Computed values

ZrCo<sub>6</sub>Si<sub>6</sub> (#191) by MACE-MPA-0 (machine-learned potential) → atomic volume 12.1 Å^3/atom
Pb<sub>3</sub>SeTe<sub>2</sub> (100) (#129), 11.3 Å film by HSE06 → average nearest-neighbour interatomic distance 2.962 Å, slab thickness between the outermost nuclei 9.290 Å, minimum interatomic distance 2.738 Å
SrCa<sub>5</sub>O<sub>6</sub> (#12) by PBEsol → lowest zone-center optical phonon frequency (negative if imaginary) 150.9 cm-1
Pd<sub>2</sub>Ni<sub>3</sub>PtSi<sub>4</sub> (#38) by r2SCAN → formation energy from the elements -0.49 eV per atom
BaGaGeH (11-20) (#156), 6.5 Å film by HISS+SOC → CBM depth below vacuum 3.48 eV
RbCl<sub>2</sub>F (010) (#8), 11.5 Å film by GAM → calculated energy gap 2.84 eV
HfTaNb<sub>4</sub>B<sub>8</sub> (#12) by PET-OMat-S (machine-learned potential) → bulk modulus B 264 GPa
Nb<sub>2</sub>Ni<sub>7</sub> (#12) by r2SCAN → atomic volume 11.9 Å^3/atom
Rh7Co (Fm-3m) by PBEsol+DMFT (remark: not the ground state) → largest long-lived d-shell local moment in the paramagnetic state 1.073 Bohr magnetons, maximum equal-time d-shell moment 1.748 Bohr magnetons
ordered Ag<sub>2</sub>Al<sub>0.5</sub>Ga<sub>0.5</sub> (#6) by MS0 (remark: doubtful: the cell isn't fully relaxed) → atomic volume 16.2 Å^3/atom
SrTa<sub>2</sub>O<sub>6</sub> (#162) by HSE06 → atomic volume 14.5 Å^3/atom; vs experiment: SrTa2O6 (Pnma): volume 13.12 Å³/atom (diffraction)
Li<sub>2</sub>TlAsS<sub>4</sub> (100) (#121), 16.5 Å film by rev-vdW-DF2 (remark: doubtful: it includes the strain energy of another functional's geometry) → E<sub>surf</sub> 0.39 J m⁻²